Computed values

Formula  Symmetry  System  experiment  Theory  Remark  Result
alpha-SnSe  Pnma  -  -  rev-vdW-DF2  -  me* 0.16 m0
Y12In3Al  P4/mmm  -  -  HSE  -  N(E) within ~0.4 eV of EF 1.070 states/eV per atom
Ba3SiO  I4/mcm  -  -  HSE  -  enthalpy of formation -1.29 eV per atom
La3YBi3Sb  Amm2  -  -  PET-OMat-S (machine-learned potential)  -  polycrystalline transverse sound velocity 1.793 km/s; elastic-constant Debye temperature TD 181.7 K
Y2LuScO6  P-6m2  neutral O-site vacancy (next to 3 Sc), 30-atom cell, from the pure elements  -  MACE-MPA-0+D3(BJ) (machine-learned potential)  -  defect formation enthalpy ΔHf 6.22 eV
FePt2 (101) surface  I41/amd  7.6 Å film  -  r²SCAN  -  specific surface energy 2.29 J/m2
perovskite InCrO3 (100) surface  -  10.7 Å film  -  GGA-PBEsol  not the ground state  specific surface energy 1.48 J/m2
VHfTaC3 (110) surface  I4mm  8.8 Å film  -  r2SCAN+D3(BJ)  -  N(E) within ~0.2 eV of EF 0.393 states/eV per atom
IrPTe  Pmn21  -  -  PBEsol+SOC  doubtful: the gap is so narrow that the bands may be crossed or inverted  calculated smallest valence-to-conduction band gap at the same k-point 0.842 eV
MgCu2SiS2Se2 (110) surface  Fmm2  8.3 Å film  -  r²SCAN  -  specific surface energy 0.76 J/m2
GdCuO2  R-3m  (11-20) surface, 5.4 Å film  -  HSE  -  largest atomic spin magnetic moment 6.929 Bohr magnetons
Na2BaFeV2O8  P-3m1  -  -  MGGAC  -  N(E) within ~0.4 eV of EF 0.189 states/eV per atom; spin polarisation in the vicinity of the Fermi level -99.95 %; largest atomic spin magnetic moment 3.815 Bohr magnetons
Sr2SnS3  C2/c  -  -  PBEsol+D3(BJ)  doubtful: it includes the strain energy of another functional's geometry  enthalpy of formation -1.75 eV per atom
Mg2ScZn (100) surface  I4/mmm  6.8 Å film  -  HSE  -  N(E) within ~0.2 eV of EF 0.641 states/eV per atom
Ca2Ni4Al3Ga  C222  -  -  r2SCAN-L  doubtful: it includes the strain energy of another functional's geometry  alloy formation enthalpy from the I4/mmm parent compounds CaNi2Ga2 and CaNi2Al2 1.190 meV atom⁻¹
SrCa2Ir (001) surface  Cmcm  13.8 Å film  -  mBEEF  -  work function φ 2.84 eV
cobalt distannide (CoSn2)  I4/mcm  -  -  PBEsol+DMFT  -  largest long-lived d-shell local moment in the paramagnetic state 0.180 Bohr magnetons; maximum instantaneous local moment of a d shell 1.392 Bohr magnetons
Mg6Pt5Ag  P2/m  -  -  GGA-PBEsol  -  elastic-constant Debye temperature TD 314.6 K
ordered Hf0.5Zr0.5S1.5Se0.5  C2/m  freestanding sheet, 2 layers  -  r2SCAN+D3(BJ)  -  harmonic mean of the directional hole effective masses 0.251 m0
Ta4FeCo  I422  -  -  SevenNet-0 (machine-learned potential)  -  lowest Γ-point phonon frequency excluding acoustic modes (imaginary reported as negative) 81.18 cm⁻¹
BaNiSb  P213  -  -  vdW-DF3-opt2  -  N(E) within ~0.4 eV of EF 0.635 states/eV per atom
Y5Ir4In (110) surface  P4/mmm  7.1 Å film  -  HSE  -  work function φ 3.58 eV
TaNi2P2  -  thin film exposing the (11-20) face, about 15 Å thick (on the ordered crystal's own axes), with Pt for the outermost Ni  -  HSE  -  work function φ 5.00 eV
ScIr2Ga7  Fmmm  -  -  r²SCAN  -  N(E) within ~0.4 eV of EF 0.401 states/eV per atom
Zr4CoNiPt2  Pm  -  -  SCAN  -  calculated band-gap energy 0.00 eV
anticotunnite lithia  -  Li-site Pd (3-fold site), 6.25% Pd  -  DD-r2SCANH  -  calculated E_gap (HOMO-LUMO) 5.061 eV; net spin magnetisation per cell 1 Bohr magnetons; largest atomic spin magnetic moment 0.768 Bohr magnetons
ordered SnAs0.8P0.2  I4/mmm  -  -  GGA-PBEsol  without LO-TO splitting  highest phonon wavenumber at q = 0 (without LO–TO splitting) 222 cm⁻¹
strontium pyrotantalate (Sr2Ta2O7)  C2/m  -  Sr2Ta2O7 (Cmc21): volume 13.84 Å³/atom (diffraction)  HSE  -  volume per atom 17.8 A^3/atom
Au5Cu3 (110) surface  P4/mmm  8.0 Å film  -  r²SCAN  doubtful  N(E) within ~0.2 eV of EF 0.318 states/eV per atom
LaThPt4Si4  C2/m  -  -  HSE  -  N(E) within ~0.4 eV of EF 0.414 states/eV per atom
Zr3CoBi  P21/m  -  -  AM05  -  calculated band-gap energy 0.00 eV
ordered RbNaCuSb0.5P0.5  Pm  -  -  HSE  doubtful: the cell and its end members may not have kept one structure  alloy formation enthalpy from the P21/m parent compounds RbNaCuP and RbNaCuSb 7.780 meV atom⁻¹